Calculated properties

## SrSnWO6 [P312]
DFT-PBEsol results
energy of formation: -2.29 eV per atom

## W5TiN6 [P3m1]
PBEsol+DMFT results
largest lasting moment of a d shell in the paramagnet: 0.000 μB
largest instantaneous moment of a d shell: 1.371 μB
mass enhancement of the quasiparticles: 1.007

## Cu2CdGeSe4 [I-4], on the lattice of Cu2ZnGeSe4
SevenNet-l3i5 (machine-learned potential) results
remark: without LO-TO splitting
top optical phonon: 252 cm⁻¹
lab value: unstrained Cu2CdGeSe4 (Pmn21): highest zone-centre phonon = 277 cm⁻¹ (powder, 295 K, micro-Raman)

## MnFe [P-6m2]
OFR2 results
volume: 10.0 Å³ per atom

## NbIrSi [F-43m], on the lattice of NbIrGe
hybrid DFT (HSE06) results
remark: without LO-TO splitting
top optical phonon: 276 cm⁻¹

## Pt2CuAl [Pmmm]
DFT (r2SCAN) results
bulk modulus: 217 GPa

## fluorite-type AuIn2
DFT-PBEsol results
volume: 23.4 Å³ per atom
lab value: volume = 22.91 Å³/atom (diffraction)

## polar orthorhombic hafnia [Pca21]
DFT (r2SCAN) results
longest distance from O to its first shell of neighbours: 2.234 Å